Computed values

Within r²SCAN+U, Cu2O3 [R-3c] is found to have a shear modulus G of 97 GPa and a modulus of elasticity in tension of 251 GPa. Mo4BP3 [P63/mmc] (spin-orbit: if heavy) was studied in anisotropic Eliashberg theory in r²SCAN, where its anisotropic Migdal–Eliashberg critical temperature T_c (r²SCAN, SOC-corrected where applicable) equals 3.9 K. SrRhAl3Si3 [Pmm2] was studied in DFT (r2SCAN), where its formation energy equals -0.50 eV per atom. In experiments on ZnS (cubic, F-43m), the thermal conductivity is 27 W/(m K) (single crystal, undoped). Within r²SCAN+rVV10, wurtzite ZnS [P63mc] (temperature: 300) is found to have a lattice contribution to the c-axis thermal conductivity at 300 K from Boltzmann transport theory at the r2SCAN level of 39.31 W/(m·K). M-SmTaO4 was studied in DFT (r2SCAN), where its volume equals 12.9 Å3/atom. SmMoO3 [R-3] was studied in r²SCAN+U, where its thermal-conductivity-weighted median phonon mean free path Λ_50 at 300 K (Boltzmann transport, r2SCAN with Hubbard U) equals 61.1 nm and its four-phonon contribution to the total scattering rate of heat-carrying phonons at 300 K (BTE, r2SCAN+U) equals 4.0 %. Within DFT (r2SCAN), SrLa2Nb2WO12 [I41/a] is found to have a density ρ of 5.98 g/cm³, a ΔE vs. competing phases of 12 meV atom⁻¹ and a cohesive energy (E_coh) of 6.82 eV per atom. Within r²SCAN+rVV10, AlGe8Sb(101) surface [Imm2] (remark: may be polar) is found to have a surface formation energy of 1.12 J/m². In the lab, MnTe (F-43m) shows a highest zone-centre phonon of 190 cm⁻¹ (film, 17 K, Raman scattering). alpha-MnTe [P63/mmc] was studied in DFT (r2SCAN), where its maximum phonon frequency ω_max at the Gamma point (no NAC) equals 182 1/cm, its fraction of the total IR intensity in the strongest line equals 71 %, its integrated molar absorption coefficient of the strongest IR line equals 434 km/mol per formula unit, its total IR intensity per unit volume equals 12.51 km/mol per Å³ and its position of the strongest IR band equals 129 1/cm. Au3Hg [P-3m1] was studied in DFT (r2SCAN), where its volume equals 18.6 Å3/atom. ZnSiP2 [I-42d] (temperature: 300) was studied in Boltzmann equation in PET-MAD, on a structure that the potential relaxed and DFT didn't, where its off-diagonal share of the lattice thermal conductivity at 300 K in an MLIP-based BTE calculation equals 1.00 %, its fractional four-phonon scattering rate Γ_4/Γ_tot of heat-carrying phonons at 300 K from the Boltzmann transport equation (BTE) using an ML interatomic potential equals 6.0 %, its MFP below which phonons contribute 50% of κ_lat at 300 K (ML potential, BTE) equals 386.0 nm, its a-axis lattice thermal conductivity at 300 K (BTE, machine-learned potential) equals 26.43 W/(m·K), its phononic thermal conductivity κ_ph parallel to the crystallographic b axis at 300 K from the BTE with a machine learning potential (MLP) equals 26.43 W/(m·K) and its MLIP-based BTE lattice thermal conductivity along c at 300 K equals 24.60 W/(m·K). Within DFT (r2SCAN), KBaYWO6 [P4/nmm] is found to have a magnetic moment per atom of 0.00 μB/atom. Cs8Ag [I4/m] was studied in DFT (r2SCAN), where its volume equals 102.2 Å3/atom. Zn2In2RhVO9 [Cm] was studied in hybrid DFT (HSE06), where its magnetic moment per atom equals 0.00 μB/atom. CaBi2O6 [P-31m] was studied in r²SCAN+rVV10, where its shear modulus G equals 45 GPa and its modulus of elasticity in tension equals 117 GPa. Within PBEsol, with HSE06's band energies, SrTi2O5 [Cmcm] is found to have a τ_m (holes) of 9 fs, a hole mobility μ_h along the most favorable axis, calculated with full matrix elements of 32 cm2/V·s, an absolute value of the Seebeck coefficient S at p = 10¹⁸ cm⁻³ (p-type, same model) of 580 μV K⁻¹, a hole DOS effective mass from the HSE06 band structure of 3.69 m0 and a product of the hole mobility and the 3/2 power of the relative DOS effective mass of 94 cm2/V·s. Within r²SCANh, ZnTiN2 [P3m1] is found to have a theoretical minimum vertical gap between the valence and conduction bands of 2.32 eV, a density ρ of 5.57 g/cm³ and a ΔE vs. competing phases of 45 meV atom⁻¹. Ca3(AsO4)2(010) surface [P21/c] was studied in DFT (r2SCAN), where its surface formation energy equals 0.57 J/m². ScTi2O4N [Cmcm] was studied in DFT (r2SCAN), where its volume equals 11.9 Å3/atom. Within r²SCAN with independent particles and HSE06's gap, LuNbO3 [P21] is found to have a spread of the absorption onset energy E_onset between polarisations of 1.82 eV, an independent-particle electronic dielectric constant of 6.74, a maximum theoretical power conversion efficiency (PCE) of a solar absorber layer 500 nm thick of 17.5 % and an absorption coefficient at 589 nm of 0.00 per μm. Within perturbation theory (r²SCAN), WO3 [Pbcm] is found to have an ion-clamped dielectric constant passed to AMSET of 5.3. Within r²SCAN+rVV10, Li15Mg9Pd11AgSn12 [P3m1] is found to have a reflectance contrast between polarisations at 633 nm of 4 points and an a* − b* of 71. Within r²SCANh, ThWO5 [P-1] (remark: without LO-TO splitting) is found to have a highest phonon wavenumber at q = 0 (without LO–TO splitting) of 917 1/cm. Within strained cells' stresses (r²SCAN), Cu2InBSe4 [I-4] is found to have a longitudinal modulus C_L as entered in AMSET of 118 GPa.